With DFT-r2SCAN, we obtain for BaTl2 (Imma) a net moment of 0.00 μB/atom.

Calculations on ScTi2CuB4 (Pmm2) with DFT-r2SCAN yield a volume of 10.5 Å³/atom.

Calculations on EuIr4Si3 (P4/mmm) with DFT-PBE yield a shear modulus of 88.3 GPa and a Young's modulus of 226 GPa.

Calculations on hexagonal NiSe (P63/mmc) with DFT-PBE yield a net moment of 0.00 μB/atom.

With r²SCAN+U, we obtain for CrRuCl6 (R3) a density of 3.21 g/cm³ and an energy above competing phases of 6 meV/atom.

Calculations on double perovskite Sr2CuIrO6 with DFT-r2SCAN yield a volume of 12.2 Å³/atom.

With DFT-r2SCAN, we obtain for Cs7(TeO3)2I3 (P-3) a volume of 34.5 Å³/atom.

Calculations on MnTi2O4 (Fd-3m) with DFT-r2SCAN yield a largest atomic moment of 3.86 μB, a magnetisation of 0.45 T, a size of the spin polarisation at Fermi level of 93 % and a lead of parallel spins over the best other order of 13 meV per magnetic atom.

When CaSiN2 (Pbca) is measured, the volume is 12.11 Å³/atom (150 K, diffraction). Calculations on CaSiN2 (I-42d) with r²SCANh yield a volume of 11.9 Å³/atom.

Calculations on Ca2PbI6 (P-31m) with DFT-HSE06 yield a theoretical least direct gap of 4.04 eV.

Experiment gives BaMnO3 (β, hexagonal, P63/mmc) a density of 6.11 g/cm³ (X-ray density). With DFT-r2SCAN, we obtain for 2H-BaMnO3 (P63/mmc) a density of 5.88 g/cm³, an energy above competing phases of -30 meV/atom and a cohesive energy of 5.38 eV/atom.

Calculations on TlP6Cl (P1) with DFT-r2SCAN yield a density of 3.58 g/cm³, an energy above competing phases of 41 meV/atom and a cohesive energy of 3.21 eV/atom.

Calculations on V2Pt (I4/mmm) with DFT-r2SCAN yield a density of 11.66 g/cm³, an energy above competing phases of 170 meV/atom, a cohesive energy of 5.39 eV/atom and a states at Fermi level of 1.01 per eV per atom.

With DFT-HSE06, we obtain for SrLaTiMoO6 (Pc) a largest atomic moment of 1.54 μB, a magnetisation of 0.00 T and a lead of parallel spins over the best other order of -49 meV per magnetic atom.

With r²SCAN+rVV10, we obtain for BiInS2 (P21/m) a volume of 26.4 Å³/atom.

With PBEsol+DMFT at 600 K with a fixed double counting, paramagnetic, we obtain for Ti3V2Sn3 (P63/mcm) (double counting: fixed, kelvin: 600) a paramagnet's gap by DMFT of 0.0 eV, a mass enhancement by DMFT of 1.4, an electronic heat capacity coefficient γ by DMFT, per formula unit of 36.9 mJ/(mol K²), a paramagnet's largest lasting local moment along one axis by DMFT of 0.5 μB and a largest instantaneous local moment along one axis by DMFT of 2.03 μB.

With DFT-r2SCAN, we obtain for AcSF (P4/nmm) a volume of 21.1 Å³/atom.

Calculations on Li2CuO2(O2) (P2/m) with DFT-PBE yield a volume of 9.7 Å³/atom.

Calculations on TiInB (P63/mmc) with DFT-r2SCAN yield a net moment of 0.00 μB/atom.

Calculations on TiV(BO3)2 (R-3) with DFT-HSE06 yield a theoretical band gap of 1.45 eV.

Calculations on Mn3CoN (Pm-3m) with DFT-r2SCAN yield a theoretical band gap of 0.00 eV.

With DFT-r2SCAN, we obtain for TlOs3O9 (P6mm) a volume of 13.2 Å³/atom.

When KCrF3 (tetragonally distorted perovskite, I4/mcm) is measured, the Curie-Weiss temperature is 5 K. Calculations on KCrF3 (P3121) (transition: Curie) with r²SCAN+U fit to orders yield a Curie-Weiss temperature by the fit to orders of 142 K, a magnon bandwidth by the fit to orders of 35 meV and a spin-wave stiffness by the fit to orders of 36 meV Å².

Calculations on SrCm2O4 (Cmcm) with DFT-HSE06 yield a theoretical least direct gap of 3.69 eV.

Calculations on Sc3MnC4 (Immm) with DFT-r2SCAN yield a shear modulus of 132.2 GPa and a Young's modulus of 314 GPa.

Calculations on Ti2SnS5 (P21/m) with r²SCAN+rVV10 yield a volume of 22.2 Å³/atom.

Calculations on V3BrCl5 (P31m) with DFT-HSE06 yield a theoretical band gap of 4.10 eV.

Calculations on TiAl2Si (I-4m2) with DFT-PBE yield a shear modulus of 89 GPa and a Young's modulus of 213 GPa.

Calculations on TaIrBe (P-62m) with DFT-r2SCAN yield an energy of formation of -0.69 eV/atom.

With DFT-r2SCAN, we obtain for filled Re3B-type V3PN a density of 5.99 g/cm³, an energy above competing phases of 17 meV/atom, a cohesive energy of 5.49 eV/atom and a states at Fermi level of 0.63 per eV per atom.

Calculations on ScMoF6 (R-3) with r²SCAN+U yield a volume of 14.9 Å³/atom.

Calculations on NiPdF4 (P21/c) with DFT-r2SCAN yield a shear modulus of 47 GPa and a Young's modulus of 125 GPa.